Simulation summary

rock-salt CTa [#225], -1% biaxial strain parallel to (110) / AM05 / lowest optical phonon at the zone centre (negative if imaginary): 571.4 cm⁻¹
Sc3Ni2Cd [P4/mmm] / BLYP / formation energy: -0.50 eV per atom
Ba3As3P3N8O6 [P1] / SCAN (remark: doubtful: it includes the strain energy of another functional's geometry) / formation energy: -1.44 eV per atom
rhombohedral GeSe₆SiZn₂ [#146], uniaxial [0001] strain of -0.75% / r²SCAN+D3(BJ) / theoretical band gap: 0.59 eV
Sn3GeO8 [Immm] / HISS / theoretical smallest direct gap: 4.053 eV
tetragonal Pt₈W [#139] / PET-OMat-S (machine-learned potential) / volume: 15.6 Å³ per atom
rhombohedral AuBa₂P [#160] / DFT (r2SCAN) (remark: doubtful) / hole mass (harmonic mean over directions): 4.564 m_e
cubic Ba₂LiO₆Ti [#225] / MACE-MPA-0 (machine-learned potential) / formation energy: -2.35 eV per atom
HHgOF [Pnma] / DD-RSH-CAM / theoretical band gap: 3.70 eV
tetragonal AgCaSi₂Zn [#119] / DFT (r2SCAN) / resistivity from phonons at 300 K (in the basal plane): 9.649 μΩ cm / resistivity from phonons at 300 K (along c): 10.38 μΩ cm / electron-phonon coupling constant λ: 0.216 / electrons' mean free path at 300 K: 21.29 nm
tetragonal ordered AlP₀.₅As₀.₅ [#115], uniaxial [001] strain of +1.2% / DFT-LDA / volume: 21.3 Å³ per atom
orthorhombic Ge₃PbSi [#44] / WC / density of states within about 0.2 eV of the Fermi level: 0.108 states/eV per atom
orthorhombic AlAs₂B₂Sb [#44], lattice fixed to that of GaB₂As₂Sb / DFT-LDA / density of states within about 0.2 eV of the Fermi level: 0.103 states/eV per atom
rhombohedral CdSe₂Te₂Zn₃ [#160], uniaxial [11-20] strain of +0.75% / DFT (PBEsol) / energy relative to the unstrained cell: 0.248 meV/atom / uniaxial stress, positive in tension: 0.414 GPa
rhombohedral Cl₆InK₃ [#148] / BLYP / electron effective mass: 0.81 electron masses
monoclinic As₂CdP₂PbSr₄ [#6] / hybrid DFT (HSE06) / formation energy: -0.91 eV per atom
cubic O₂Zn [#205] / PET-MAD-S 1.6 (machine-learned potential) / mean lattice thermal conductivity at 300 K: 11.13 W/(m K) / mean lattice thermal conductivity at 300 K with a single isotope of each element: 11.36 W/(m K)
AgAlSe2 [R-3m] / DFT (r2SCAN) / volume: 20.1 Å³ per atom; vs lab value: AgAlSe2 (I-42d): volume = 23.83 Å³/atom (diffraction)
Rb2H2S [C2/c], on the lattice of K2H2S / DFT-LDA / theoretical smallest direct gap: 3.604 eV
trigonal Al₂Ba₂Se₅ [#164] / rVV10 / elastic constant C33: 79.64 GPa / elastic constant C44: 25.49 GPa / Poisson's ratio (Hill average): 0.399
rhombohedral GaS [#166] / revPBE0 / theoretical smallest direct gap: 3.374 eV; vs lab value: GaS (3-layer polytype, R-3m): band gap = 2.55 eV (film, room-temperature photoluminescence)
cubic H₆LaNaOs [#216] / DFT (r2SCAN) (remark: without LO-TO splitting) / highest zone-center phonon: 1951 cm⁻¹
tetragonal ordered Sn₀.₅Ge₀.₂₅Si₀.₂₅ [#115], -1.5% biaxial strain parallel to (001) / DFT (r2SCAN) / lattice constant a: 4.229 Å / lattice constant c: 6.135 Å / density: 5.116 g/cm³ / mean distance to the nearest neighbour: 2.605 Å / shortest distance from Sn to its first shell of neighbours: 2.597 Å / longest distance from Sn to its first shell of neighbours: 2.628 Å
MgCu2B2 [I4/mmm] / hybrid DFT (HSE06) / theoretical band gap: 0.00 eV